Lattice constant c: theory against experiment

Cu2FeSnSe4 (I-42m). Experiment gives 11.33 Å (stannite, 300 K) and 11.261 Å (polycrystal, X-ray diffraction). Calculations give 11.08 Å with PBEsol, 11.21 Å with r2SCAN and 11.33 Å with PBE.

fresnoite-type Ba2VSi2O8. Measurements give 5.25 Å (diffraction). Calculations give 5.302 Å with PBE+U.

EuPd2Al3 (P6/mmm). Measurements give 4.275 Å (diffraction). Calculations give 4.283 Å with PBE+U.

RbCuC2 (P4/mmm). Measurements give 4.918 Å (diffraction) and 4.925 Å (X-ray powder diffraction). Calculations give 4.905 Å with r2SCAN and 4.96 Å with HSE06.

layered perovskite Sr2MoO4 (I4/mmm). Measurements give 12.859 Å (K2NiF4 type, tetragonal, powder X-ray diffraction), 12.84 Å (K2MgF4 type) and 12.854 Å (powder X-ray diffraction). Calculations give 13.01 Å with PBE, 12.84 Å with PBEsol and 12.96 Å with r2SCAN.

Li8GeO6 (P63cm). Measurements give 10.722 Å (diffraction). Calculations give 10.51 Å with LDA and 10.71 Å with PBEsol.

Ti2Rh (I4/mmm). In the lab it is 9.882 Å (MoSi2 type) and 9.81 Å (MoSi2 type, alloy with 30 at.% Rh). Calculations give 9.683 Å with PBEsol and 9.808 Å with r2SCAN.

NdCuSi (P63/mmc). In the lab it is 7.822 Å (diffraction) and 7.829 Å (polycrystal, 295 K, powder X-ray diffraction). Calculations give 7.923 Å with PBEsol.

Sc6ReO12 (R-3). Measurements give 8.72 Å (single crystal, single-crystal X-ray diffraction). Calculations give 8.687 Å with HSE06.

K2NaAg3C6N6 (P-31m). Experiment gives 8.577 Å (diffraction). Calculations give 8.688 Å with r2SCAN, 8.556 Å with HSE06 and 8.656 Å with PBEsol.

trigonal Cs3Bi2Cl9. In the lab it is 9.458 Å (trigonal high-temperature modification, single crystal, 298 K, single-crystal X-ray diffraction). Calculations give 9.615 Å with HSE06.

EuAl2Ge2 (P-3m1). Measurements give 7.32 Å (293 K, diffraction). Calculations give 6.969 Å with PBEsol.